Calculated properties

Li2BiSbO6 (space group #146) | PBE0 | calculated lowest direct band-gap energy E_dir: 3.202 eV
In4AlP2Sb3 (space group #44), +1% biaxial strain in the (001) plane, other dimensions held | r2SCAN meta-GGA | total energy per atom referenced to zero strain: 2.231 meV per atom | avg. in-plane stress (+ = tension): 1.182 GPa
BaCaTi2O6 (space group P4mm) | SevenNet-l3i5 (machine-learned potential) | elastic modulus C11: 256.7 GPa | elastic modulus C12: 112.7 GPa | elastic modulus C13: 72.46 GPa | elastic modulus C33: 61.04 GPa | elastic modulus C44: -929.0 GPa
Na4SnO3 (space group #9), -2.4% biaxial strain in the (100) plane | DFT (PBEsol) | hole effective mass mh* harmonically averaged over directions: 1.966 m_0 | total energy per atom referenced to zero strain: 4.623 meV per atom | avg. in-plane stress (+ = tension): -1.800 GPa
LiC (space group #71), -2.4% biaxial strain in the (001) plane | PBE+D3 | total energy per atom referenced to zero strain: 5.665 meV per atom | avg. in-plane stress (+ = tension): -3.298 GPa
manganese(II) bromide (space group #12), +1.6% biaxial strain in the (001) plane, other dimensions held | rVV10 | net magnetization: 0.00 μB per atom
WP (space group P-6m2), +1.5% biaxial strain in the (0001) plane | DFT (PBE) | average volume per atom: 14.9 Å³ per atom [experiment: unstrained WP (Pnma): volume 14.39 Å³/atom (diffraction)]
VW2NbS8 (space group Pmm2) | PBE+D3(BJ) | a-axis lattice constant: 3.188 Å | lattice constant b: 11.88 Å | c-axis length: 5.531 Å | ρ: 6.089 g cm⁻³ | ⟨dNN⟩: 2.390 Å | shortest bond length from V to its first coordination sphere: 2.352 Å